At the PBE0@PBE level, wurtz-stannite SnCdLi₂S₄ shows a calculated electronic band gap of 3.74 eV. As measured, it has an optical gap of 3.26 eV (diffuse-reflectance spectroscopy).
According to r²SCAN, Co₂Ti₂GeSi (No. 174) (+3% uniaxial strain along [0001], other dimensions held) has an average DOS within approximately ±0.4 eV of the Fermi level of 0.673 states/eV per atom, a strain-induced change in total energy of 10.20 meV atom⁻¹ and an applied uniaxial stress (σ > 0 for tension) of 8.486 GPa.
According to PBE+U, silver cobalt bismuth oxide (AgCoBiO₄) (No. 148) has a lattice constant a of 5.397 Å and a unit-cell parameter c of 27.38 Å.
At the GGA-PBE level, NiRu intermetallic (No. 123) shows a formation enthalpy of 0.15 eV/atom.
At the PBE+D3(BJ) level, ordered Hf₀.₂Ti₀.₈Se₂ (No. 164) (+1.2% biaxial strain in the (0001) plane) shows a lattice constant a of 3.576 Å, a unit-cell parameter c of 29.25 Å, a density of 5.945 g cm⁻³, a mean nearest-neighbor separation of 2.577 Å, a minimum distance from Ti to its nearest neighbors of 2.560 Å and a maximum first-shell Ti–neighbour separation r_max of 2.562 Å.
At the PET-OMAD-S (machine-learned potential) level, NbScSrBaO₆ (No. 129) shows a mean atomic volume of 13.5 Å³ per atom.
According to HSEsol, Sc3Ga2AlN6 (Cm) (at 8 GPa) has a calculated minimum vertical band gap of 3.252 eV.
According to SevenNet-l3i5 (machine-learned potential), ZrHfLaLiO₆ (No. 82) has a mean atomic volume of 13.6 Å³ per atom.
According to MACE-MPA-0 (machine-learned potential), CdMnGeO4 (Imma) has a bulk modulus B of 130 GPa.
At the PET-MAD-S 1.6 (machine-learned potential) level, yttrium niobium oxide (YNbO₄) (No. 13) (+0.8% biaxial strain in the (001) plane) shows a strain-induced change in total energy of 1.325 meV atom⁻¹ and a mean in-plane stress (negative in compression) of 2.139 GPa.
According to GGA-PBEsol, Mn₅Co₃ intermetallic (No. 139) has a net magnetization of 0.08 Bohr magnetons per atom.
At the MACE-MPA-0+D3(BJ) (machine-learned potential) level, tetragonal TiBaO₃ (No. 99) (+3% biaxial strain in the (110) plane) shows a minimum optical phonon frequency ω_min at the Γ point (imaginary modes negative) of -186.3 cm-1.
At the r²SCAN level, La2Fe3AuSi4 (P-4m2) (remark: not the ground state; doubtful) shows a formation enthalpy of -0.52 eV/atom.
According to GGA-PBEsol, ordered SnS₀.₅Se₀.₅ (No. 166) (-1.5% biaxial strain in the (11-20) plane) has a unit-cell parameter c of 19.93 Å, a density of 5.893 g cm⁻³, a mean nearest-neighbor separation of 2.858 Å, a minimum distance from S to its nearest neighbors of 2.835 Å, a maximum first-shell S–neighbour separation r_max of 2.881 Å and a (112̄0) out-of-plane strain of 1.252 %.
At the WC level, ordered ZnS₀.₅Se₀.₅ (No. 156) (at 0.5 GPa) shows a calculated minimum vertical band gap of 1.454 eV.
According to GGA-PBE, strontium tin titanium selenide (SrSnTi₂Se₆) (No. 123) (at 3 GPa) has a ΔV/V of -4.226 %.
According to GGA-PBEsol, Cu2InGaO4 (P-3m1) (remark: doubtful) has a relative permittivity ε_r (electronic contribution, averaged over directions) of 5.723.
At the HSEsol level, monoclinic SrC₂ shows a calculated electronic band gap of 3.50 eV.
According to rev-vdW-DF2, β-H₂NiO₂ (-0.75% biaxial strain in the (0001) plane) has a mean atomic volume of 7.5 Å³ per atom. Experiment gives unstrained H2NiO2 (P-3m1) a volume of 7.80 Å³/atom (293 K, diffraction).
At the SevenNet-0 (machine-learned potential) level, Pb2AlNbO6 (P4/mmm) shows a G_VRH of 86.44 GPa, an aggregate Young's modulus Y (VRH) of 221.5 GPa, an elastic stiffness constant C11 of 303.2 GPa, an elastic stiffness constant C12 of 107.1 GPa, an elastic stiffness constant C13 of 114.1 GPa and an elastic stiffness constant C33 of 246.9 GPa.
At the vdW-DF-cx level, NbSbCl (No. 156) shows a mean atomic volume of 22.3 Å³ per atom.
According to GGA-PBEsol, Cu₃ISn₂N (No. 160) has a calculated electronic band gap of 0.00 eV.
At the GGA-PBEsol level, an isolated sheet of Ga₄In₂Se₃S₃ (+3% uniaxial strain along a shortest lattice vector) (remark: doubtful) shows an E_vac − E_CBM of 4.26 eV.
According to GGA-PBE, InAlAsBi (Pmm2) has a formation enthalpy of -0.11 eV/atom.